Within DFT (r2SCAN), NaMgCd3P3 [P21/m] is found to have a total magnetic moment per atom of 0.00 μ_B/atom.
Within DFT-PBE, sodium carbonate [P-1] is found to have a total magnetic moment per atom of 0.00 μ_B/atom.
Fe4Pt9Au3 [Pm-3m] was studied in DFT (r2SCAN), where its energy of the FM state above the lowest magnetic order (collinear or noncollinear) equals 91 meV per magnetic atom.
Within DFT (r2SCAN), CoTcF6 [R-3] is found to have an E_f of -2.40 eV/atom.
Within hybrid DFT (HSE06), Ca2LuF7 [Imm2] is found to have a total magnetic moment per atom of 0.00 μ_B/atom.
Within DFT (r2SCAN), Sc4FeOsTl2 [P4/mmm] is found to have a volume per atom of 19.7 Å³/atom.
Measurements on PtGa (P213) find a formation enthalpy of -115 kJ/mol (give or take 0.024, by direct synthesis calorimetry). Within DFT (r2SCAN), PtGa [Pm-3m] is found to have an E_f of -0.49 eV/atom.
As measured, Bi2CuO4 (kusachiite, P4/ncc) has a density of 8.64 g/cm³ (X-ray density). copper bismuth oxide [I4cm] was studied in DFT (r2SCAN), where its density equals 8.35 g cm⁻³, its decomposition energy (negative if stable) equals 88 meV per atom and its cohesive energy equals 3.91 eV/atom.
HfTiMoN [P4/nmm] was studied in DFT (r2SCAN), where its shear modulus equals 107 GPa and its modulus of elasticity equals 277 GPa.
Experiment gives BaS (Fm-3m) a smallest direct gap of 3.94 eV (NaCl type, single crystal, 2 K, direct gap at X point). rock-salt BaS [Fm-3m] was studied in hybrid DFT (HSE06), where its calculated smallest direct band-gap energy Eg,dir equals 3.25 eV.
Ti2SnB [Cmcm] was studied in DFT (r2SCAN), where its density equals 6.41 g cm⁻³, its cohesive energy equals 5.19 eV/atom and its density of states at the Fermi energy equals 0.668 per eV per atom.
rubidium lead trichloride [Cmcm] was studied in r2SCAN+rVV10, where its density equals 4.27 g cm⁻³, its decomposition energy (negative if stable) equals 17 meV per atom and its cohesive energy equals 3.37 eV/atom.
SrAg2As2 [I4/mmm] was studied in DFT (r2SCAN), where its E_f equals -0.53 eV/atom.
Within r2SCAN+rVV10, SrZrSe2S [Pnma] is found to have a total magnetic moment per atom of 0.00 μ_B/atom.
Experiment gives PbI2 (P63mc) a band gap of 2.44 eV (nanostructure, 27 nm, band-edge photoluminescence peak wavelength). Within optB86b-vdW, 4H-lead iodide is found to have a calculated band gap of 2.17 eV.
Within hybrid DFT (HSE06), Na4OI2 [I4/mmm] is found to have a calculated band gap of 3.64 eV.
Within r2SCAN+rVV10, LiBiO2 [P4mm] is found to have a density of 7.34 g cm⁻³, a decomposition energy (negative if stable) of 83 meV per atom and a cohesive energy of 4.00 eV/atom.
Within DFT (r2SCAN), TiCrSi [P4/nmm] is found to have a shear modulus of 63 GPa and a modulus of elasticity of 162 GPa.
Within DFT (r2SCAN), Th5OsAs4 [P4/nmm] is found to have a volume per atom of 26.9 Å³/atom.
Within PBEsol+DMFT at 600 K, paramagnetic, Z-phase CrTaN [P4/nmm] (double counting: following, kelvin: 600) is found to have a PM-state E_gap (DMFT) of 0.0 eV, a DMFT mass enhancement of 1.2, a Sommerfeld coefficient γ per formula unit from DMFT of 2.6 mJ/(mol K²), a maximum single-axis long-lived local moment of the paramagnetic phase from DMFT of 0.1 μ_B and a largest instantaneous local magnetic moment along one axis from DMFT of 1.87 μ_B.
NdCrOS [R-3m] was studied in r2SCANh, where its E_f equals -2.25 eV/atom.
magnesium scandium selenide [Imma] was studied in DFT (r2SCAN), where its E_f equals -1.80 eV/atom.
Within r2SCAN+U, LiCoF4 [I41md] is found to have a total magnetic moment per atom of 0.00 μ_B/atom.
Measurements on PtS2 (P-3m1) find a volume of 18.26 Å³/atom (diffraction). PtS2 [P63mc] was studied in optB86b-vdW, where its volume per atom equals 19.3 Å³/atom.